Computed values

Compound; Space group; System; Theory; Mean atomic volume [Å³ per atom]; lab value
Zr4Pt4Ga2SbHTe; #1; NSP calculation; r²SCAN; 19.5; -
TbThAl4; #191; -; r²SCAN; 21.8; -
FeAsO4; #20; -; r2SCAN+U; 16.1; FeAsO4 (P21/c): volume 12.36 Å³/atom (diffraction)
HfGeAs; #129; -; GGA-PBEsol; 18.0; -
Cr2Fe3GaGe; Cmmm; -; r²SCAN; 13.1; -
RbCdCl3; #62; -; r²SCAN; 27.5; volume 26.90 Å³/atom (diffraction)
Hf2Pb2B; #164; -; r²SCAN; 21.8; -
AcPt3Ge2; P6/mmm; -; GGA-PBE; 19.7; -
CaSi; Pnma; -; r²SCAN; 23.7; CaSi (Cmcm): volume 24.22 Å³/atom (diffraction)
CeNi2Ge2; #129; NSP calculation; r²SCAN; 16.2; -
Li2Mo5Ni12; #71; -; r²SCAN; 12.1; -
CoNiSi; #189; -; r²SCAN; 10.7; -